Computed values

When rhombohedral KNbO3 is calculated with DD-r²SCANH with spin-orbit coupling, the computed band gap is 4.33 eV. When intermetallic LiScSn (space group No. 216) (temperature: 300, mass of: Sn, mass: 72.6) is calculated with Boltzmann equation in PET-MAD, on a structure that the potential relaxed and DFT didn't, with Sn's mass set to 72.6, the direction-averaged lattice thermal conductivity κ_lat at 300 K from the phonon BTE with a machine learning potential and one element's atomic mass altered is 19.13 W/(m K), the lattice thermal conductivity along the most conductive direction at 300 K from the Boltzmann transport equation (machine-learned potential, atomic mass of one element changed) is 19.13 W/(m K), the phonon thermal conductivity κph in the lowest-κ direction at 300 K, from the Boltzmann equation with an ML potential and a modified mass for one element is 19.13 W/(m K), the ratio of κph along the most conductive direction to that along the least conductive at 300 K with one element assigned a different mass (Boltzmann transport, ML force field) is 1.00, the average κL at 300 K without isotope scattering (MLIP, BTE, one element's mass altered) is 19.59 W/(m K) and the mean frequency-normalised phonon broadening at 300 K from Boltzmann transport using an ML force field with one element's atomic mass artificially changed is 0.90 %. We ran r²SCAN+rVV10 on NaC4 (sodium carbide) (space group No. 51) and found that its calculated density is 2.27 g/cm^3, its ΔE vs. competing phases is 73 meV per atom, its cohesive energy is 6.32 eV per atom and its electronic DOS g(EF) is 0.25 per eV per atom. We ran AMSET (on r²SCAN's bands) on CuBO2 (space group No. 122) (wavelength: 193, thickness: 1200, diameter: 40, bias: 3, gap: HSE06, bands: semilocal) and found that its electron mobility (μe) in the PD is 73.2 cm2/V·s and its hole drift mobility in the photodiode is 1.2 cm2/V·s. We ran r²SCAN+rVV10 on Cs2Ag2Cu2TaVTe8 (space group No. 4) and found that its E_form is -0.52 eV per atom. We ran r²SCAN+rVV10 on a (10-14) slab of BaY2Be2As4 (barium yttrium beryllium arsenide) (space group No. 166) and found that its E_surf is 0.75 J m-2. When cubic SnO2 (space group No. 205) is calculated with PBEsol, with the gap widened to HSE06's, the ion-clamped dielectric constant (Eg increased to the HSE06 value) is 4.7 and the static relative permittivity εr with the bandgap opened to match HSE06 is 24.8. When Bi2SnS4 (space group Pnma) is calculated with SCAN, the E_form is -0.34 eV per atom. In experiments on V2O5 (orthorhombic layered (Pmmn)), the optical gap is 2.38 eV (optical reflectance). We ran HSE06 on V2O5 (space group P4/nmm) and found that its computed band gap is 2.58 eV. We ran r²SCAN on the (121) surface of UW4C4 (space group I4/m) and found that its E_surf is 2.29 J m-2. We ran r²SCAN+rVV10 on intermetallic Cs4BeBi2 (space group No. 166) and found that its computed band gap is 1.00 eV. When intermetallic Hf3RuOs2 (space group No. 65) is calculated with r²SCAN, the minimum over directions of the r2SCAN phonon-limited resistivity ρ at 300 K is 4.59 micro-ohm cm.